Simulation summary

| crystal | symmetry | system | experiment | method | result |
|---|---|---|---|---|---|
| rhombohedral Sr₃(BO₃)₂ | R3̄c | - | - | DD-r2SCANH with spin-orbit coupling | energy by which the lowest direct gap exceeds the band gap with the DD-r2SCANH functional 0.04 eV |
| cubic Zr₃Tl | Pm3̄m | - | - | r²SCAN | magnetic moment 0.00 μB per atom |
| tetragonal SrBiI | P4/nmm | - | - | r2SCAN+rVV10 | formation energy per atom -1.37 eV atom⁻¹ |
| PbGaO(BO3) | Pnma | - | - | r2SCAN+rVV10 | volumetric mass density 6.93 g/cm³; E_coh 5.54 eV atom⁻¹ |
| Rb2Au3Tl | Pmma | - | - | r2SCAN, from the optical spectrum | free-carrier plasma energy 1.83 eV |
| rhombohedral Cs₂RbCu₃P₂ | R3̄m | temperature: 300 | - | Boltzmann equation in PET-MAD, on a structure that the potential relaxed and DFT didn't | κC/(κP + κC) at 300 K (phonon BTE, ML potential) 24 %; four-phonon scattering rate normalized to the total rate for heat-carrying phonons at 300 K (BTE with MLP force constants) 12 %; MLIP-BTE mean free path Λ50 at 50% thermal conductivity accumulation at 300 K 3.7 nm |
| monoclinic RbBaInI₄ | Cc | - | - | r2SCAN+rVV10 | magnetic moment 0.00 μB per atom |
| Pd2PtTl3 | P-3m1 | - | - | r²SCAN | volumetric mass density 14.64 g/cm³; energy above the convex hull of competing phases 141 meV/atom; E_coh 3.44 eV atom⁻¹; D(EF) 0.29 per eV per atom |
| monoclinic LiZnAuBr₄ | Pc | - | - | r2SCAN+rVV10 | theoretical energy gap 2.79 eV |
| orthorhombic NaGaTe₂ | Fdd2 | - | - | r2SCAN+rVV10 | volumetric mass density 4.61 g/cm³; energy above the convex hull of competing phases 15 meV/atom; E_coh 2.98 eV atom⁻¹ |
| NaLaGe2Se4 | Cm | - | - | r²SCAN | CBM effective mass 0.43 mₑ |
| tungstenite (WS₂) | P6₃/mmc | - | volume = 17.68 Å³/atom (diffraction) | optB86b-vdW | volume per atom 18.1 Å^3/atom |